DFT results

* intermetallic MoPt2, (001)-oriented film, thickness of about 12 Å, with substitution of the outermost Pt by Ni: optB88-vdW work function 5.29 eV
* SnCuO2 (tin copper oxide) (space group P4mm, No. 99), lithium on the copper site (Li_Cu), 1 out of 8: DFT (r2SCAN) (remark: doubtful: it includes the strain energy of another functional's geometry) substitution energy -2.00 eV
* ordered Hf0.25Zr0.75O2 (space group Pmm2, No. 25), scandium on the zirconium site (Sc_Zr) (site 2 of 2), 1 out of 6: DFT (PBE) lattice constant a 3.624 Å, lattice constant b 7.267 Å, lattice constant c 5.238 Å, mean distance from the doped site to its 4 nearest neighbours 2.096 Å, change in volume per atom -0.106 %
* Ga2AlP2Sb(100) (space group I-4m2, No. 119), slab thickness = 6.1 Å: DFT (PBE) mean distance to the nearest neighbour 2.429 Å, distance between the film's outermost nuclei 4.916 Å, shortest distance between two atoms 2.372 Å
* NbNi3 (space group Pmmn), (100) surface, 8.4 Å film: WC (remark: doubtful: it includes the strain energy of another functional's geometry) surface energy 2.46 J/m2
* nickel(001), slab thickness = 14.1 Å: EAM (force field) surface energy 1.87 J/m2; vs lab value: Ni (Fm-3m): mean surface energy = 2.3 J/m²
* ordered Al2P0.5Sb0.5Bi(11-20) (space group P3m1, No. 156), slab thickness = 8.7 Å: DFT (PBE) calculated smallest direct gap 1.078 eV
* B2NP (space group R3m): DFT (PBE) (remark: doubtful: it includes the strain energy of another functional's geometry) formation energy -0.28 eV/atom
* Mg6AsP2Br3 (space group R32, No. 155): DFT (PBEsol) formation energy -0.77 eV/atom
* monoclinic zirconia(001), slab thickness = 10.4 Å: PBE0@PBE calculated band gap 6.20 eV; vs lab value: bulk ZrO2 (P21/c): band gap = 5.5 eV
* aluminum nitride, (001)-oriented film, with a thickness of about 10 Å: revPBE calculated band gap 3.31 eV
* BiSb3Se2Te4, neutral selenium vacancy (V_Se) (next to 1 Bi and 5 Sb) in a sheet, supercell of 20 atoms: DFT (PBE) calculated widest gap near the Fermi level 0.351 eV, calculated gap between filled and empty levels 0.307 eV
* rhodium(110), slab thickness = 8.0 Å: DFT (PBEsol) work function 4.59 eV; vs lab value: work function = 4.8 eV ((110) face)
* Sr2LaRuO6 (strontium lanthanum ruthenium oxide) (space group R-3, No. 148): DFT (PBEsol) formation energy -2.47 eV/atom
* intermetallic PdAuSn2(11-20) (space group P-3m1, No. 164), slab thickness = 6.2 Å: DFT (PBEsol) (remark: doubtful) density of states within about 0.2 eV of the Fermi level 0.444 states/eV per atom
* Nb6CN2 (space group P312): DFT (PBEsol) density 8.302 g/cm³, mean distance to the nearest neighbour 2.149 Å, lattice constant a 5.294 Å, lattice constant c 4.923 Å, mean distance from N to its 6 nearest neighbours 2.150 Å, mean distance from C to its 6 nearest neighbours 2.160 Å
* AgI (space group I-4m2), under +3% of biaxial strain in the (001) plane: DFT (PBE) lattice constant a 4.827 Å, lattice constant c 6.314 Å
* magnesium titanate, (0001)-oriented film, thickness of about 9 Å, with substitution of the outermost Ti by Ge: LAK calculated smallest direct gap 4.048 eV
* palladium diphosphide (space group C2/c, No. 15): DFT (r2SCAN) volume 16.8 Å³/atom
* In2GeSiO7 (space group Cm, No. 8), neutral oxygen self-interstitial (O_i), 33-site supercell, all Δμ = 0 relative to the elemental phases: MACE-MPA-0 (machine-learned potential) formation energy 1.56 eV
* HfCoNiSi2 (hafnium cobalt nickel silicide) (space group I-4m2, No. 119): DFT (PBEsol) volume 13.1 Å³/atom
* Y4InAlN6 (space group P3m1), neutral Y vacancy (site 1 of 4), 36-atom cell: DFT (PBEsol) (remark: doubtful: the moment doesn't fit the electron count, so bands are partly filled on this k-mesh) net spin moment of the cell 1.946 μB, largest spin moment on one atom 0.180 μB
* ordered MnGa0.5Al0.5(110) (space group Pmmm, No. 47), slab thickness = 10.9 Å: PW91 (remark: doubtful) density of states at the Fermi level 0.641 states/eV per atom, spin polarisation near the Fermi level -38.49 %
* WZ aluminum arsenide(10-10), slab thickness = 13.9 Å: r2SCAN+D4 (remark: doubtful: it includes the strain energy of another functional's geometry) surface energy 0.87 J/m2